Calculated properties

ordered Hf0.5Zr0.5NbO4 (Pmm2, no. 25), biaxially strained by +2.25% in the (001) plane / MACE-MPA-0 (machine-learned potential) / V/N: 12 A^3/atom
ordered In0.25Al0.75P0.5As0.5 (Pmm2, no. 25), under 0.5 GPa pressure / GFN1-xTB (tight binding) / V/N: 22 A^3/atom
SiC (Pmm2) / GFN1-xTB (tight binding) / V/N: 11 A^3/atom [experiment: SiC (R3m): volume 10.35 Å³/atom (diffraction)]
CuAgO4 (Imma, no. 74), -2% uniaxial deformation along [010] / LDA / electronic density of states near the Fermi level (within about 0.4 eV): 0.713 states/eV per atom / largest local spin magnetic moment μ_spin: 0.000 μ_B
ordered Si0.5Ge0.5 (Imm2, no. 44), -1.6% uniaxial deformation along [100] / GFN1-xTB (tight binding) / V/N: 23 A^3/atom
MgB2TiO6 (R-3) / PBE / calculated bandgap: 2.9 eV
VLi5P2O9 (I4/mcm, no. 140), biaxially strained by +1% in the (100) plane / PBE / largest local spin magnetic moment μ_spin: 1.843 μ_B / strain-induced change in total energy: 0.777 meV atom⁻¹ / mean in-plane stress σ∥ (positive = tensile): 1.637 GPa
double perovskite FeCrLa2O6 (R-3, no. 148), +3% strain along the [1-100] axis, no transverse cell relaxation / MACE-MPA-0+D3(BJ) (machine-learned potential) / strain-induced change in total energy: 8.796 meV atom⁻¹ / stress along the uniaxial loading direction (positive for tension): 7.867 GPa
ordered Na0.25Rb0.75H (C2, no. 5) / PBE / CBM effective mass: 0.52 m₀
MnSbS3 (R-3) / r²SCAN+rVV10 (remark: doubtful: it includes the strain energy of another functional's geometry) / formation energy from the elements: -0.5 eV atom⁻¹
Mo2WNbS8 (P-6m2, no. 187), under 0.5 GPa pressure / LDA / electronic density of states near the Fermi level (within about 0.4 eV): 0.185 states/eV per atom
thortveitite-type In2Si2O7, biaxially strained by +2.25% in the (100) plane / PBE+D3(BJ) / strain-induced change in total energy: 7.640 meV atom⁻¹ / mean in-plane stress σ∥ (positive = tensile): 4.365 GPa
MgAl2HfO6 (R32) / MACE-MPA-0+D3(BJ) (machine-learned potential) / formation energy from the elements: -3.2 eV atom⁻¹
FeB-type HfSi / PBE / formation energy from the elements: -0.8 eV atom⁻¹ [experiment: formation enthalpy -142 kJ/mol (298 K)]
ZrMgO3 (R-3, no. 148), under 3 GPa pressure / PBE / calculated smallest direct gap: 4.670 eV
VO2(R) / PBE / V/N: 10 A^3/atom [experiment: volume 9.77 Å³/atom (diffraction)]
MnAs2PO9 (C2/c, no. 15) / r2SCAN / magnetic moment per atom: 0.0 μB/atom
Zr5NbC3N3 (P3m1) / PBE / formation energy from the elements: -1.3 eV atom⁻¹
Cu3GeSe4, two-dimensional crystal, at the lattice parameters of Sn3GeSe4 / PBE / electronic density of states near the Fermi level (within about 0.2 eV): 0.527 states/eV per atom
Rb2N2O3Se2S (Pm), +1.6% biaxial strain in the (001) plane / PBEsol (remark: doubtful) / directionally averaged hole effective mass (harmonic mean): 3.354 m₀
Li2Sr2CTe (Pmn21) / PBEsol / CBM effective mass: 0.20 m₀
VTa3S10 (Cm, no. 8) / PBE / V/N: 25 A^3/atom
ordered HgS0.25Se0.25Te0.5 (P3m1, no. 156), +2.4% strain along the [0001] axis, no transverse cell relaxation / r2SCAN / nearest-neighbor distance averaged over all atoms: 2.725 Å / shortest bond length from Se to its first coordination sphere: 2.711 Å / largest Se–ligand distance in the first coordination shell: 2.738 Å
Co3Pt2Pd (P4/mmm), -1.6% uniaxial strain along [110] / EAM (force field) / V/N: 13 A^3/atom
GaPtMn2 (Pmmm, no. 47), -1% uniaxial deformation along [010] / PBEsol / largest Mn–ligand distance in the first coordination shell: 2.756 Å / average strain perpendicular to the loading direction: 0.378 %
HfSrAs6 (Cm, no. 8) / PBE / electronic density of states near the Fermi level (within about 0.2 eV): 0.393 states/eV per atom
EuSi3 (P4/mmm) / LDA / magnetic moment per atom: 0.0 μB/atom
AuLiO (Fddd, no. 70) / PBE / CBM effective mass: 1.38 m₀
Ge3Si2C3 (Pm, no. 6), biaxially strained by +2.4% in the (100) plane / GFN1-xTB (tight binding) / V/N: 15 A^3/atom
ordered Sn0.25Si0.75 (Pmma, no. 51), +1.5% uniaxial deformation along [010] / PBE / cell parameter a: 3.977 Å / lattice parameter b: 4.144 Å / length of lattice vector c: 11.59 Å / volumetric mass density: 3.527 g/cm³ / nearest-neighbor distance averaged over all atoms: 2.441 Å / shortest bond length from Si to its first coordination sphere: 2.392 Å
Zn2STe (P-4m2) / PBEsol / V/N: 23 A^3/atom
ZrTi2N3 (P-3m1), +3% biaxial strain in the (10-10) plane / PBEsol / length of lattice vector c: 7.715 Å / volumetric mass density: 6.007 g/cm³ / nearest-neighbor distance averaged over all atoms: 2.144 Å / shortest bond length from N to its first coordination sphere: 2.121 Å / largest N–ligand distance in the first coordination shell: 2.282 Å / relative change in the (10-10) interplanar spacing: -1.961 %